When sulvanite Cu3NbSe4 in P-43m is calculated with PBEsol, the formation energy is -0.49 eV/atom.

When cubic CeN in No. 225 is calculated with vdW-DF3-opt2, the formation energy is -1.65 eV/atom. When CeN (Fm-3m) is measured, the formation enthalpy is -78.2 kcal/mol, or -1.7 eV/atom (298 K).

We ran HSEsol on berthierite (FeSb2S4) and found that its formation energy is -0.42 eV/atom. Experiment gives it a formation enthalpy of -256.2 kJ/mol, or -0.3793 eV/atom (298.15 K, critical compilation of equilibrium and calorimetric data).

We ran PBE+D3 on zinc-blende GaAs in F-43m and found that its formation energy is -0.31 eV/atom. In experiments on it, the formation enthalpy is -74.1 kJ/mol (zincblende, 298.15 K).

When trigonal Bi2Ba3TeO9 in No. 165 is calculated with PBE0, the formation energy is -1.94 eV/atom.

When chalcopyrite AlAgTe2 is calculated with HSE06, the formation energy is -0.50 eV/atom.

When cubic PdMn in No. 221 is calculated with PBEsol, the formation energy is -0.20 eV/atom.

We ran PBEsol on α-MnMoO4 in C2/m and found that its formation energy is -1.82 eV/atom. As measured, it has a formation enthalpy of -1192 kJ/mol (298 K).

We ran BLYP on BaCu2GeS4 in P3121 and found that its formation energy is -0.86 eV/atom.

We ran revPBE+D3 on rhombohedral Cr2O3 in No. 167 and found that its formation energy is -1.89 eV/atom. When Cr2O3 (R-3c) is measured, the formation enthalpy is -1141 kJ/mol (trigonal).

When orthorhombic Fe2CuS3 is calculated with vdW-DF2, the formation energy is -0.52 eV/atom.

We ran r2SCAN+D4 on Mn2SiO4 in Pnma and found that its formation energy is -2.47 eV/atom. In the lab, Mn2SiO4 (Pnma) shows a formation enthalpy of -1730.5 kJ/mol (298 K).